DFT results

formula, space group, system, functional, volume [Å^3/atom], observed
tetragonal GeSnSTe, P4/mmm, external pressure of 4 GPa, r2SCAN, 24.6, -
rhombohedral HgCdSTe, R3m, +2% (0001) biaxial strain, SG4, 30.3, -
tetragonal LaLuBi2, P4/mmm, -, PET-OMat-S (machine-learned potential), 33.8, -
Cd3HgZn4Se8, R3m, at 4.5 GPa, Stillinger-Weber (force field), 23.5, -
monoclinic SnIrSSe3, Pm, -, optB86b-vdW, 21.6, -
trigonal Ta3Cr3C2N4, P3m1, -, MS-B86bl, 10.0, -
orthorhombic CV2, -, external pressure of 10 GPa, GFN1-xTB (tight binding), 10.4, CV2 (Pbcn) at ambient pressure: volume = 10.99 Å³/atom (diffraction)
Ag9Al5Si, R3, -, r²SCAN+rVV10, 17.6, -
cubic Cu3In, Fm-3m, -, PET-MAD-S 1.6 (machine-learned potential), 13.9, -
Cs3RhF6, C2/m, -, optB88-vdW, 21.2, -
trigonal MgInCoCl6, P312, -, PBEsol, 23.7, -
orthorhombic Nb2SeS, Fmm2, -, r2SCAN, 16.7, -